Simulation summary

compound; symmetry; case; method; remark; result; lab value
Sc2SeO; R-3m; -; SOGGA; without LO-TO splitting; highest optical phonon frequency at Γ 396 cm-1; -
BiNbO4; C2/c; -; r2SCAN meta-GGA; -; mean atomic volume 13.2 Å³/atom; BiNbO4 (P-1): volume = 13.55 Å³/atom (diffraction)
LaScPtSi2; I-4m2; -; DFT (PBEsol); -; resistivity ρ at 300 K 33.5 μΩ cm; -
Pb5GeSn4; I-4m2; at 4 GPa; DFT-LDA; -; mean atomic volume 31.2 Å³/atom; -
GdIr2Ga2; I4/mmm; +1% uniaxial strain along [001]; HSE06 hybrid DFT; -; net magnetization 1.44 Bohr magnetons per atom; -
BaSr3Ni4Si4; I4mm; at 2 GPa; HSEsol+SOC; -; near-Fermi-level density of states (DOS, window half-width ≈ 0.4 eV) 0.492 states/eV per atom; -
Ba2NBr; R-3m; -; r2SCAN meta-GGA; -; "ρ_calc 5.219 g/cc; mean nearest-neighbor separation 2.964 Å; cell parameter a 4.138 Å; unit cell dimension c 23.73 Å; mean Ba-site bond distance (CN = 3) 2.801 Å"; -
3R-MoS2; R3m; -; BEEF-vdW; -; minimum optical phonon frequency ω_min at the Γ point (imaginary modes negative) 273.8 cm-1; -
KGaO2; Pna21; -; HISS; -; incompressibility 72 GPa; -
W2TiMoSe8; Pmm2; +2.25% shear strain between [010] and [100]; GFN1-xTB (tight binding); doubtful: it relaxed to a cell whose proportions differ from the given one's by over 8%; "near-Fermi-level density of states (DOS, window half-width ≈ 0.4 eV) 0.429 states/eV per atom; elastic strain energy 0.210 meV/atom; shear stress 0.142 GPa"; -
VMoIr6; Fm-3m; -; optB88-vdW; -; near-Fermi-level density of states (DOS, window half-width ≈ 0.4 eV) 0.781 states/eV per atom; -
SbAsOS2; Cmc21; -; DFT-LDA; -; highest Gamma-point phonon wavenumber of the calculated cell 612.0 cm-1; -